When an As_S center (next to 1 Cr, 2 Ga and 1 Mg) in MgCrGaS4 (space group Imma) (1 out of 16) is calculated with PBEsol+DMFT, the maximum PM-phase persistent d-shell moment is 3.205 Bohr magnetons and the largest equal-time local magnetic moment of any d shell is 3.418 Bohr magnetons.
When an As_In center (site 1 of 2) in In3Te4 (space group R-3m) (1 out of 12) is calculated with r2SCAN+rVV10, the electronic density of states near the Fermi level (within about 0.4 eV) is 0.264 states/eV per atom.
When IrIn2 (space group I4/mcm) is calculated with HSE06 (remark: doubtful: it includes the strain energy of another functional's geometry), the enthalpy of formation is -0.27 eV per atom.
When a sheet of SnMoS3Se (space group C2/m) (2 layers) is calculated with rVV10, the vacuum work function is 5.85 eV.
We ran LDA on a neutral Co_C center in La2CoCuC (space group P4/mmm) (30-atom simulation cell) and found that its electronic density of states near the Fermi level (within about 0.4 eV) is 0.681 states/eV per atom.
When As substituting for Ni in NiTa2O6 (space group P42/mnm) (1 in 4) is calculated with r²SCAN, the lattice parameter a is 4.761 Å, the lattice parameter c is 9.173 Å, the average bond length at the dopant site (6 nearest neighbors) is 2.155 Å and the volume change per atom is 2.405 %.
When PbGeN6Br2 (space group Pm) is calculated with HSE06 (remark: doubtful: it relaxed to a cell whose proportions differ from the given one's by over 8%), the orientationally averaged effective hole mass (harmonic average) is 2.289 m0.
When ZnCd3SSeTe2 (space group Pm) is calculated with SevenNet-l3i5 (machine-learned potential), the isotropic shear modulus μ (Hill approximation) is 14.64 GPa, the E_VRH is 39.43 GPa, the max. Γ phonon freq. (computed cell) is 238.4 cm^-1, the enthalpy of mixing ΔH_mix from the Amm2 end members Cd4SSeTe2 and Zn4SSeTe2 is 9.877 meV atom⁻¹, the polycrystalline Poisson's ratio ν (Hill average) is 0.346 and the v_L (polycrystal) is 3.436 km/s.
When MgAg2SnSe4 (space group C2) is calculated with r²SCAN, the V/N is 27.4 A^3/atom.
When a neutral V_As center (site 1 of 5) in InAl5PAs5 (space group P1) (36-atom simulation cell) is calculated with r²SCAN, the computed largest energy gap near the Fermi level is 0.795 eV and the computed gap between the highest occupied and lowest unoccupied levels is 0.061 eV.
When a neutral V_Mn center (site 2 of 2) in MgMn2P2O8F2 (space group P-1) (30-atom simulation cell) is calculated with PBEsol, the net spin magnetic moment per cell is 3 Bohr magnetons and the largest local spin magnetic moment μ_spin is 3.089 Bohr magnetons.
We ran vdW-DF2 on an As_S center (site 4 of 4) in RbSbS2 (space group P-1) (1 out of 16) (remark: doubtful: the result may have an error that comes from the set-up or the analysis) and found that its largest local spin magnetic moment μ_spin is 0.273 Bohr magnetons.
We ran HSE06+D3(BJ) on TaV3O10 (space group P-4m2) and found that its enthalpy of formation is -2.32 eV per atom.
We ran WC on YBi2ScO6 (space group P1) (remark: doubtful: it includes the strain energy of another functional's geometry) and found that its enthalpy of mixing ΔH_mix from the R-3 end members Y3ScO6 and Bi3ScO6 is -1.854 meV atom⁻¹.
When a (110) slab of SrCaO2 (space group P4/mmm) (17.4 Å slab) is calculated with HSE06, the γ_surf is 0.54 J m-2.
We ran r2SCAN-L on hexagonal close-packed nickel and found that its electronic density of states near the Fermi level (within about 0.4 eV) is 1.558 states/eV per atom, its spin polarization around the Fermi energy is -75.40 % and its largest local spin magnetic moment μ_spin is 0.667 Bohr magnetons. As measured, Ni (Fm-3m) has an ordered moment of 0.6 μB (for Ni, reduced to saturation at 0 K).
We ran rVV10 on a 2D sheet of HgTeSe2 (space group C2/m) (3-layer stack) and found that its cleavage energy E_cl is 0.60 J m-2.
We ran LDA on a 2D sheet of Hf2TiSe6 (space group P-31m) (1L) (remark: doubtful: the gap is so narrow that the bands may be crossed or inverted) and found that its computed smallest direct gap is 0.567 eV.
When a Cr_Hf center in Hf2Ge (space group I4/mcm) (1 out of 16) is calculated with PET-OMat-S (machine-learned potential), the substitutional energy is 2.01 eV.
We ran PBEsol on In2AlSb3 (space group P1) and found that its electronic density of states near the Fermi level (within about 0.4 eV) is 0.398 states/eV per atom.
When a Fe_Ti center in TiAu2 (space group I4/mmm) (1 out of 9) is calculated with r²SCAN, the lattice parameter a is 3.430 Å, the lattice parameter c is 8.558 Å, the average bond length at the dopant site (10 nearest neighbors) is 2.811 Å and the volume change per atom is -0.515 %.
We ran HSE06 on S substituting for O (site 1 of 3) in Ga2Al3O8 (space group C2/m) (1 in 16) (remark: doubtful: this method may have relaxed the cell to another structure than the given one) and found that its substitutional energy is 3.39 eV.
We ran MACE-MPA-0 (machine-learned potential) on Sr2CaIn2As4 (space group C2/m) and found that its enthalpy of formation is -0.80 eV per atom.
We ran HSE06 on a (101) slab of CoNi5 (space group P4/mmm) (11.9 Å slab) (remark: doubtful: the cells may be in different spin or electronic states, so their differences needn't come from the stated change) and found that its vacuum work function is 4.05 eV.
We ran r2SCAN+SOC on a neutral Ga_i center in Ti3GaC (space group Pm-3m) (40-atom simulation cell) and found that its electronic density of states near the Fermi level (within about 0.4 eV) is 0.700 states/eV per atom.
We ran WC on MgCu2SiS3Se (space group Cm) and found that its computed VBM–CBM gap is 1.32 eV.
We ran LDA on a Bi_Sn center (site 2 of 2) in MgPb2Sn3Te6 (space group C2/m) (doped with 16.7% bismuth) and found that its computed largest energy gap near the Fermi level is 0.430 eV and its computed gap between the highest occupied and lowest unoccupied levels is 0.000 eV.
When Pb substituting for Pd (next to 10 Pd and 4 Te) in Pd13Te3 (space group Fd-3m) (1 in 26) is calculated with PBEsol, the electronic density of states near the Fermi level (within about 0.4 eV) is 0.613 states/eV per atom.
When SrYGa4 (space group I-4m2) is calculated with PBEsol, the V/N is 22.2 A^3/atom.
When a K_Sr center (site 2 of 2) in Sr4Hf3ZrO12 (space group P-1) (1 out of 8) is calculated with r²SCAN, the lattice parameter a is 5.796 Å, the b is 5.812 Å, the lattice parameter c is 8.194 Å, the average bond length at the dopant site (8 nearest neighbors) is 2.856 Å and the volume change per atom is 0.660 %.
We ran SOGGA on IrRuRh4Ni2Al8 (space group Imm2) (remark: doubtful: it includes the strain energy of another functional's geometry) and found that its enthalpy of mixing ΔH_mix from the Amm2 end members RuRh2NiAl4 and IrRh2NiAl4 is 2.101 meV atom⁻¹.
When Hf3Ta2S3Se7 (space group P3m1) is calculated with optB88-vdW, the electronic density of states near the Fermi level (within about 0.4 eV) is 0.329 states/eV per atom.